compound & space group & system & functional & atomic volume [Å3/atom] & experiment \\
\hline
BeHg4Te5 & I-4, No. 82 & - & r2SCAN meta-GGA & 32.3 & - \\
Li4Sr3Ge2N6 & C2/m, No. 12 & - & r2SCAN meta-GGA & 12.9 & volume 12.94 Å³/atom (diffraction) \\
CuSc2O & R3m, No. 160 & +3% equibiaxial strain in (0001) & DFT-LDA & 14.1 & - \\
KGeAs & P3m1, No. 156 & - & r2SCAN+D3(BJ) & 26.6 & - \\
MgY2HfO6 & R-3, No. 148 & - & r2SCAN meta-GGA & 12.5 & - \\
MoHfFeAl & P4mm & - & SevenNet-0 (machine-learned potential) & 16.0 & - \\
Ti5HfN6 & P-3m1 & - & vdW-DF3-opt1 & 9.7 & - \\
GaBNP & P3m1, No. 156 & -1.5% equibiaxial strain in (10-10) & r2SCAN meta-GGA & 11.5 & - \\